First-principles data

Formula, Space group, Case, Method, Remark, Result, experiment
monoclinic ordered Hg₂Sn₀.₅Ge₀.₅Se₄, C2, "point defect Ge_Se[0] (site 1 of 4), relative to the pure elements, supercell of 28 atoms", DFT-PBEsol, doubtful: it includes the strain energy of another functional's geometry, energy of formation 1.34 eV, -
tetragonal CoCuAl₄, P4/mmm, -, DFT-PBE, -, density of states within about 0.4 eV of the Fermi energy 0.464 states/eV per atom, -
rhombohedral silicon dioxide (SiO₂), R32, "(101̄0)-oriented surface, 4.6 Å thick", DFT-PBE, -, surface energy σ 1.06 J/m^2, "SiO2 (quartz, P3121): surface energy 1.03 J/m² ((10-10) face)"
C54 titanium digermanide, Fddd, -, DFT-PBEsol, -, volume 15.5 Å³ per atom, volume 15.97 Å³/atom (diffraction)
orthorhombic niobia (Nb₂O₅), Pbam, "point defect V_O[0] (site 3 of 3), 28-atom supercell", DFT (r2SCAN), -, calculated widest band gap in the vicinity of the Fermi level 3.212 eV; calculated energy gap between occupied and unoccupied states 0.000 eV, undoped Nb2O5 (phase not stated): band gap 3.48 eV
cubic ordered Sn₀.₁₂₅Si₀.₈₇₅C, F4̄3m, "point defect V_C[0] (next to 3 Si and 1 Sn), relative to the pure elements, supercell of 32 atoms", DFT-PBE, doubtful: it includes the strain energy of another functional's geometry, energy of formation 2.03 eV, -
rhombohedral ordered Ga₀.₅Al₀.₅As₀.₅Sb₀.₅, R3m, "point defect Ge_As, at a (0001) biaxial strain of +2% (ordered structure's axes), site fraction 1/7", PET-OMat-S (machine-learned potential), -, substitution energy E_sub 0.95 eV, -
Ga2SeS, P3m1, "sheet, 3 layers", DFT (r2SCAN), doubtful, ionisation energy 5.88 eV, -
trigonal HfSSe, P3m1, -, PBE+D3(BJ), -, hole eff. mass (directional harmonic avg.) 0.290 m_e, -
orthorhombic Ge₃Si₄, Imm2, "point defect B_Si (site 6 of 8), sublattice concentration 1/16", DFT (LDA), -, substitution energy E_sub 0.86 eV, -
RhIrO4, Cmmm, -, SevenNet-0 (machine-learned potential), -, bulk modulus 248 GPa, -
(110) chalcopyrite copper aluminum sulfide surface, I4̄2d, 5.6 Å thick, DFT-PBE, doubtful: it includes the strain energy of another functional's geometry, surface energy σ 0.46 J/m^2, -
cubic carbon (C), Fd3̄m, "(110)-oriented surface, H-terminated 18.9 Å slab", vdW-DF2, -, electron affinity (EA) 0.79 eV, -
tetragonal LiCaMg₂, P4/mmm, "point defect Li_Mg[0], relative to the pure elements, supercell of 32 atoms", PET-MAD-S 1.6 (machine-learned potential), -, energy of formation 0.14 eV, -
(010) monoclinic Sb₂SeTe₂ surface, C2/m, 6.3 Å thick, DFT-PBE, -, calculated band gap Eg 0.30 eV, "bulk Sb2SeTe2 (alloy, R-3m): band gap 0.38 eV (4.2 K, infrared transmission)"
(100) orthorhombic Si₂CN₄ surface, Aea2, 8.3 Å thick, PBE0@PBE, -, calculated band gap Eg 5.77 eV, -